Computed values

| crystal | symmetry | system | functional | remark | result | measured |
|---|---|---|---|---|---|---|
| 3C-carborundum | - | (110) surface plane, H-terminated 7.7 Å slab | SCAN | - | computed smallest direct gap 2.570 eV | bulk SiC (cubic, F-43m): smallest direct gap 6.0 eV (300 K) |
| Mo3IrO8 | P2/m | - | r2SCAN meta-GGA | doubtful: two programs disagree under PBEsol | density of states within about 0.4 eV of the Fermi level 0.258 states/eV per atom; spin polarisation near the Fermi level 93.10 %; largest spin moment on one atom 1.825 μB | - |
| 3R-Nb2CS2 | - | 2D slab, 3 ML | PBE+D3(BJ) | - | cleavage energy 0.6 J/m² | - |
| YInV2O8 | I-4 | neutral O vacancy (3-fold site), 24-atom cell | DFT (PBEsol) | doubtful: the moment doesn't fit the electron count, so bands are partly filled on this k-mesh | net spin moment of the cell 0.712 μB; largest spin moment on one atom 0.711 μB | - |
| sodium hexafluoroarsenate(V) | - | (001)-oriented slab, approximately 8 Å thick, indexed in the ordered unit cell, with Br on the outermost F sites | DFT (PBEsol) | - | mean distance to the nearest neighbour 1.909 Å; height between the outermost atoms 9.133 Å; distance from a replaced site to the nearest atom of the rest of the film 2.332 Å | - |
| Ga4Se3S | Cm | sheet, 4 layers | rVV10 | - | cleavage energy 0.3 J/m² | - |
| Bi4S3Te3 | C2/m | 2D slab, 2 ML | DFT-LDA | doubtful: the gap is so narrow that the bands may be crossed or inverted | computed band gap 0.1 eV | bulk Bi2Te1.5S1.5 (alloy, R-3m): band gap 0.2 eV (ARPES at 10-80 K) |
| Mo8VTaGe3Si3 | C2 | - | r2SCAN meta-GGA | - | mean distance from V to its 6 nearest neighbours 2.534 Å; mean distance from Ta to its 6 nearest neighbours 2.579 Å | - |
| antifluorite dilithium sulfide | Fm-3m | (110) surface plane, 6.0 Å thick | DFT (PBE) | - | computed band gap 3.2 eV | - |
| scandium tantalum carbide (ScTaC2) | R-3m | Si(C), 1 in every 14 substituted | DFT (PBE) | - | lattice constant a 3.241 Å; lattice constant c 16.10 Å; mean distance from the doped site to its 6 nearest neighbours 2.460 Å; change in volume per atom 3.638 % | - |
| copper silver bromide (Cu3AgBr4) | P-43m | - | PET-MAD-S 1.6 (machine-learned potential) | - | bulk modulus 46 GPa | - |
| In4Ga3P6As | Cm | Se substituting for P (site 5 of 6), 1 in 12 | DFT (PBE) | - | computed widest gap near the Fermi level 0.609 eV; computed gap between filled and empty levels 0.000 eV | - |
| tin copper oxide (SnCuO2) | P4mm | 2D slab, 4 ML | DFT-LDA | - | cleavage energy 0.2 J/m² | - |
| indium aluminum gallium oxide (InAlGa2O6) | R3 | - | DFT (PBE) | - | hole mass (harmonic mean over directions) 1.673 m_e; energy of mixing from InGa3O6 and InAl3O6 in the R3 structure -1.268 meV/atom | - |
| tetragonal sodium metaniobate | P4/mbm | - | MACE-MPA-0 (machine-learned potential) | - | formation energy -2.6 eV per atom | NaNbO3 (Pbcm): formation enthalpy -1315.9 kJ/mol (298 K) |
| WZ indium monoarsenide | - | (10-10) surface plane, 14.9 Å thick | DFT (PBEsol) | - | electron affinity 4.5 eV | InAs (zincblende, F-43m): electron affinity 4.9 eV (298 K) |